DFT results

| Formula | Space group | Case | Method | Remark | Calculated Eg (direct) [eV] | observed |
|---|---|---|---|---|---|---|
| Pb2ZrSnO6 | Cm | +2.4% biaxial strain in the (001) plane, other dimensions held | DFT-PBEsol | - | 2.392 | - |
| tetragonal ordered Mo0.5W0.5O3 | P4mm | -2.4% axial strain in the [110] direction | DFT-PBE | doubtful: the cells may differ in a second way, such as a distortion that only some of them made, so their differences needn't come from the stated change | 0.385 | - |
| W2HfS3Se3 | - | freestanding sheet | DFT-PBEsol | - | 0.558 | - |
| Sc2InAlO6 | P-6m2 | on the lattice of Sc2GaAlO6 | DFT (LDA) | - | 3.100 | - |
| β-Si3N4 | - | - | DFT-r2SCAN | - | 5.130 | Si3N4 (c (cubic), Fd-3m): band gap = 4.8 eV |
| tetragonal ordered GeS0.5Se0.5 | P4/nmm | - | HSE06@PBE | - | 0.953 | GeS0.5Se0.5 (alloy, Pnma): smallest direct gap = 1.38 eV (polarised absorption and photoreflectance) |
| SnSi5C6 | P3m1 | - | HSE06@PBE | - | 3.367 | - |
| Sc4AlN5 | R-3m | - | DFT-PBE | - | 1.341 | - |
| alpha-SnO | P4/nmm | - | DFT (LDA) | doubtful: the gap is so narrow that the bands may be crossed or inverted | 1.842 | smallest direct gap = 2.27 eV |
| monoclinic ordered In0.5Al1.5O3 | Cm | same cell size and shape as InGa3O6 | DFT-PBEsol | - | 2.843 | - |
| tetragonal SiSe2 | I-42d | - | DFT-PBE | - | 2.509 | - |
| cubic PbCdCs2I6 | Fm-3m | - | MS2 | - | 2.005 | - |
| orthorhombic NbTaNa2O6 | Amm2 | +2.4% [010] uniaxial strain, lateral dimensions fixed | HSE06@PBE | - | 4.535 | - |
| orthorhombic HgZnMg2STe3 | Pmm2 | +1% biaxial strain parallel to (001) | HSE06@PBE | - | 1.423 | - |
| rutile-type ZrO2 | - | - | DFT-PBEsol | - | 3.587 | ZrO2 (monoclinic, P21/c): smallest direct gap = 5.3 eV (electron energy loss spectroscopy) |
| trigonal ordered GaTe0.5Se0.5 | P3m1 | -1.6% axial strain in the [11-20] direction | HSE06@PBE | - | 0.810 | GaTe0.5Se0.5 (alloy, monoclinic, C2/m): band gap = 1.8 eV (nanostructure, photoluminescence) |